Computed values

Pt7NiGeSi7 in Pm, No. 6, +2.4% uniaxial strain parallel to [010]; PET-OMat-S (machine-learned potential); atomic volume: 15.2 Å³/atom
V3Mn20C6 in Fm-3m; PBE; largest on-site spin moment: 1.050 μ_B
Pb3Sn2S2Se3 in R-3m, +1% biaxial strain in the (10-10) plane; PBE; (10-10) out-of-plane strain: -0.862 %
defect chalcopyrite CdGa2Se4 in I-4, +1.5% biaxial strain in the (110) plane; r2SCAN; hole eff. mass (directional harmonic avg.): 0.381 m_e; energy relative to the unstrained structure: 2.501 meV per atom; half-trace of the in-plane stress tensor (compression negative): 1.121 GPa
potassium nonachlorodimolybdate(III) (K3Mo2Cl9) in P63/mmc, No. 194, (0001) plane strained biaxially by +2.4%; PBE; atomic volume: 29.1 Å³/atom [expt.: unstrained K3Mo2Cl9 (P63/m): volume 25.91 Å³/atom (diffraction)]
W2MoSi6 in C2/m, No. 12, (010) plane strained biaxially by -1%; r2SCAN; lowest zone-center optical phonon frequency (negative if imaginary): 134.2 1/cm
WCoGe in P-62m, No. 189, FM ordering; LDA (VWN); near-Fermi-level density of states (DOS, window half-width ≈ 0.4 eV): 1.124 states/eV per atom; spin polarization around the Fermi energy: -8.26 %; largest on-site spin moment: 0.439 μ_B
GaP2N3 in Cmcm; rev-vdW-DF2; near-Fermi-level density of states (DOS, window half-width ≈ 0.4 eV): 0.277 states/eV per atom
wurtzite InP in P63mc; GFN1-xTB (tight binding); atomic volume: 26.7 Å³/atom [expt.: InP (F-43m): volume 25.27 Å³/atom (diffraction)]
titanium orthosilicate (TiSiO4) in C2, No. 5; HSE03; theoretical band gap Eg: 5.16 eV
MnP-type FeAs in Pnma; CHGNet 0.3.0 (machine-learned potential); atomic volume: 13.3 Å³/atom [expt.: volume 13.82 Å³/atom (diffraction)]
TiMnB3C in Pbam, No. 55; PBE; length of lattice vector a: 5.377 Å; cell parameter along the b axis: 11.11 Å; c: 3.246 Å
PbGeS2Se2, freestanding sheet, lattice parameters set to SnGeS2Se2 values; PBEsol (remark: doubtful); work function: 5.48 eV
molybdenum trichloride (MoCl3), freestanding sheet, strained +1.2% along both in-plane axes; PBE; conduction band minimum below the vacuum level: 4.78 eV
TaWS2Se2 in P-6m2, No. 187, pressurized to 2 GPa; PBE+D3(BJ); atomic volume: 18.7 Å³/atom
GaAlN2 in P3m1, No. 156, P3m1 ordered phase, 33% dissimilar pairs; MACE-MPA-0 (machine-learned potential); atomic volume: 11.2 Å³/atom